Formula, Symmetry, System, Functional, Remark, Result, experiment
LaAuGa, #109, -, PBEsol, -, logarithmically averaged phonon energy ħω_log 4.6 meV; λL (clean limit) 105 nm; superconducting coherence length in the clean limit 16 nm; Fermi-surface variation of the superconducting energy gap Δ 39 %; twice the first moment of the Eliashberg function α²F(ω) 90 meV², -
DyPd3Be2, #191, -, r²SCAN, -, B0 143 GPa, -
Na2Ca5I12, #12, -, r²SCAN, -, ε_elec from r2SCAN 3.30, -
Li2MnFeO4, #119, -, r²SCAN+U, -, V/N 8.9 Å³ per atom, -
Sc3AlO, #221, -, r²SCAN, -, ΔEf -1.56 eV/atom, -
NaSbS2, #9, -, r²SCAN, -, hole effective mass in the lightest direction 0.49 m_0; largest principal effective mass of holes 1.49 m_0; valence-band DOS effective mass 1.58 m_0; VB1–VB2 splitting at the VBM 0.48 eV; minimum energy spacing between the highest and second-highest valence bands near the band edge 0.35 eV; energy separation between the VBM and the opposite-spin valence band edge 0.00 eV, -
BaLaNi3As3O, P4/nmm, -, r²SCAN, -, intermediate plasma frequency ωp normalized to the smallest ωp 12.4, -
Mg4Be3Si3O13, P-43n, -, r²SCAN+rVV10, -, V/N 10.8 Å³ per atom, -
Cs3AsO4, #121, -, r²SCAN, -, computed E_gap 3.86 eV, -
Cu3Ge4As7, #5, -, "a learned potential, quasi-harmonic to first order, on a structure that the potential relaxed and DFT didn't", -, "αL (directional avg., 300 K, ML potential) 5.9 10⁻⁶/K; mean αL (ML potential, 300–1000 K) 6.4 10⁻⁶/K; MLIP-predicted mode-averaged Gruneisen parameter at T = 300 K 0.75; MLIP-predicted isochoric thermal pressure coefficient at 300 K 1.35 MPa/K", -
SrLuAu4, #123, -, PBEsol, -, logarithmically averaged phonon energy ħω_log 8.1 meV; twice the first moment of the Eliashberg function α²F(ω) 25 meV², -
CsTaO3, R-3, -, r²SCAN, -, computed minimum direct energy gap 4.71 eV, -
Li6SnSi2O9, Cmc21, -, r²SCAN, -, magnetic moment per atom 0.00 μ_B/atom, -
CsYZnTe3, Cmcm, -, r²SCAN+rVV10, without LO-TO splitting, ω_max(Γ) 198 cm-1, -
KNaLi12S7, #174, gap: G0W0, the Bethe-Salpeter equation (on r²SCAN's bands), -, Eb^BSE (lowest singlet exciton) 0.427 eV; E(first bright exciton) − E(S1) 0.000 meV; offset above S1 of the lowest singlet exciton that is not optically dark 0.000 meV; total oscillator strength per unit volume of the lowest-energy bright exciton 0.78 per nm³; oscillator strength of the first bright exciton along its strongest polarization direction 2.3 per nm³; ΔEST 50.2 meV, -
TiP2S6, R3, -, r²SCAN+rVV10, -, mass per unit volume 2.53 g/cc; decomposition energy ΔEd (compound minus competing phases) 5 meV atom⁻¹; cohesive energy (E_coh) 4.07 eV/atom, -
PtCu3, #221, -, "r²SCAN+rVV10, from the optical spectrum", -, free-carrier plasma frequency ωp 6.84 eV, -
Na2CdZnF6, #148, -, r²SCAN, -, V/N 13.5 Å³ per atom, -
CoPtBe2, Fm-3m, -, "phonons alone in PBEsol, at 300 K, with spin-orbit coupling", -, electron-phonon resistivity at 300 K (SOC included) 3.27 μΩ·cm; electron mean free path at 300 K including spin-orbit coupling 29.1 nm, -
rock-salt YbS, Fm-3m, -, r²SCAN, -, ΔEf -2.46 eV/atom, formation enthalpy = -97.9 kcal/mol (298 K)
PtSc6Br10, #2, -, r²SCAN+rVV10, -, ΔEf -1.75 eV/atom, -
LiPt3Hg2H, #123, -, r²SCAN, -, mass per unit volume 16.48 g/cc; cohesive energy (E_coh) 3.32 eV/atom; total DOS at the Fermi energy 0.263 per eV per atom, -
GeH2·NH3·H2O, #4, -, the Bethe-Salpeter equation (on r²SCAN's bands), -, Eb^BSE (lowest singlet exciton) 1.124 eV; E(first bright exciton) − E(S1) 0.000 meV; offset above S1 of the lowest singlet exciton that is not optically dark 0.000 meV; total oscillator strength per unit volume of the lowest-energy bright exciton 5.38 per nm³; oscillator strength of the first bright exciton along its strongest polarization direction 16.1 per nm³; ΔEST 211.7 meV, -
AlBO3, #167, temperature: 300, "Boltzmann equation in PET-MAD, on a structure that the potential relaxed and DFT didn't", -, "average κL at 300 K (MLIP, BTE) 40.59 W/(m K); largest principal value of the lattice thermal conductivity tensor at 300 K (machine learning interatomic potential, phonon BTE) 41.02 W/(m K); lattice thermal conductivity along the least conductive direction at 300 K (BTE, machine-learned potential) 39.73 W/(m K); highest-to-lowest directional ratio of lattice thermal conductivity κl at 300 K obtained by solving the BTE with a machine learning potential (MLP) 1.03; average isotopically pure lattice thermal conductivity at 300 K (BTE, machine-learning potential) 41.17 W/(m K); mean ratio of phonon linewidth to phonon frequency at 300 K from the Boltzmann equation with MLIP force constants 0.6 %", -
Cs2MoAs2, #148, -, r²SCAN, -, magnetic moment per atom 0.00 μ_B/atom, -
SrPtAs, P63/mmc, -, anisotropic Eliashberg theory in PBEsol, -, superconducting transition temperature from anisotropic Eliashberg theory 4.5 K, "superconducting temperature = 2.4 K (by magnetisation, on a polycrystal)"
CsCu3O2, #164, -, HSE06, -, computed E_gap 2.89 eV, -
RhIrAl2, #225, -, linear response in PBEsol, -, electron-phonon coupling constant λ 0.18, -
RaSi, Cmcm, -, PBEsol, -, resistivity of a square wire of width 8 nm at 300 K 34.5 μΩ·cm, -
KNaTe, P63mc, -, "r²SCAN, of the electrons alone", -, index of refraction (n) 2.023; birefringence magnitude 0.017, -
TiMoRe2, #225, -, time-dependent LDA, -, main EELS peak energy (TDDFT) 25.4 eV, -
Al2Si2O7, #162, -, HSE06, -, computed E_gap 7.79 eV, -